DFT results

We ran HSE06@PBE on Mo₂AlKO₈ (#164) (under an applied pressure of 1.5 GPa) and found that its calculated lowest direct bandgap is 5.752 eV. We ran PBE0 on Ti₂SrBaO₆ (#123) and found that its calculated lowest direct bandgap is 4.073 eV. Experimentally, Ti2SrBaO6 (alloy, Pm-3m) has a smallest direct gap of 3.96 eV (film, optical transmittance). When ordered Ge₀.₂₅Si₀.₇₅ (#25) (under an applied pressure of 2 GPa) is calculated with GFN1-xTB (tight binding), the calculated lowest direct bandgap is 0.372 eV. When AlGaInP₃ (#156) (fixed InGaAlAs₃ cell) is calculated with HSE06, the calculated lowest direct bandgap is 1.002 eV. When an atomically thin sheet of BiSrSe₂F is calculated with HSE06@PBE, the calculated lowest direct bandgap is 0.982 eV. When h-BN (initial space group P63/mmc) is calculated with HSE06, the calculated lowest direct bandgap is 4.810 eV. In the lab, BN (hexagonal (h-BN), P63/mmc) shows a smallest direct gap of 6.4 eV (film, 300 K, photocurrent spectroscopy). We ran HSE06 on cubic BaTiO3 (Pm-3m) (-0.75% biaxial strain in the (110) plane) and found that its calculated lowest direct bandgap is 3.116 eV. As measured, unstrained BaTiO3 (Pm-3m) has a band gap of 3.41 eV (thermal gap from high-temperature equilibrium conductivity (above 600 C), conductivity minimum vs PO2). When GeBiSbS4 (R3m) (+2% biaxial strain in the (0001) plane, other dimensions held) is calculated with revTPSS, the calculated lowest direct bandgap is 0.233 eV. We ran r2SCAN on Na₃AsS₄ (#114) and found that its calculated lowest direct bandgap is 1.845 eV. When GaAl₂BAs₄ (#111) is calculated with HSE06@PBE, the calculated lowest direct bandgap is 1.704 eV. When WSSe (#164) is calculated with GW (G₀W₀@PBE) (remark: doubtful), the calculated lowest direct bandgap is 2.206 eV. When WSSe (alloy, P63/mmc) is measured, the optical gap is 1.77 eV (1 layer, micro-photoluminescence peak). We ran r2SCAN on β-Si₃N₄ (-1.6% (0001) biaxial strain) and found that its calculated lowest direct bandgap is 5.037 eV. Measurements on unstrained Si3N4 (c (cubic), Fd-3m) find a band gap of 4.8 eV. We ran vdW-DF-cx on ordered Sc₀.₆Al₀.₄N (#166) (+2.4% (0001) biaxial strain) and found that its calculated lowest direct bandgap is 1.703 eV. We ran HSE06@PBE on Zn4S3O (Cm) (+2.4% biaxial strain in the (010) plane, other dimensions held) and found that its calculated lowest direct bandgap is 1.679 eV. When PtCdH₆ (#148) (under an applied pressure of 1.5 GPa) is calculated with HSE06@PBE, the calculated lowest direct bandgap is 3.209 eV. We ran PBE on ordered In₀.₂₅Ga₀.₇₅As (#115) (fixed InGa₃P₄ cell) and found that its calculated lowest direct bandgap is 0.932 eV. When In0.25Ga0.75As (alloy, F-43m) is measured, the band gap is 1.18 eV (film, strained on GaAs, optical measurement). We ran GW (G₀W₀@PBEsol) on zinc blende AlP and found that its calculated lowest direct bandgap is 3.962 eV. Experiment gives AlP (F-43m) a smallest direct gap of 3.62 eV (zincblende, 300 K, excitonic gap, photoluminescence). We ran PBEsol on Zn₂ScSe₃F (#187) (under an applied pressure of 2 GPa) and found that its calculated lowest direct bandgap is 1.232 eV. We ran GW (G₀W₀@PBEsol) on SnSSe (#164) (-2.4% (0001) biaxial strain) and found that its calculated lowest direct bandgap is 1.669 eV. We ran PW91 on Na2FCl (P4/mmm) and found that its calculated lowest direct bandgap is 5.349 eV. We ran rev-vdW-DF2 on Mo3WS8 (Pmm2) (+0.8% biaxial strain in the (010) plane) and found that its calculated lowest direct bandgap is 1.431 eV. When ordered AlP₀.₅As₀.₅ (#156) (uniaxially strained by -3% along [0001]) is calculated with GLLB-SC, the calculated lowest direct bandgap is 2.992 eV. When GeC (#166) is calculated with PBE0@PBE, the calculated lowest direct bandgap is 3.071 eV. We ran PBE on fluorite-type MgF₂ (under an applied pressure of 8 GPa) and found that its calculated lowest direct bandgap is 7.332 eV. Experiment gives MgF2 (P42/mnm) at ambient pressure a band gap of 12.0 eV.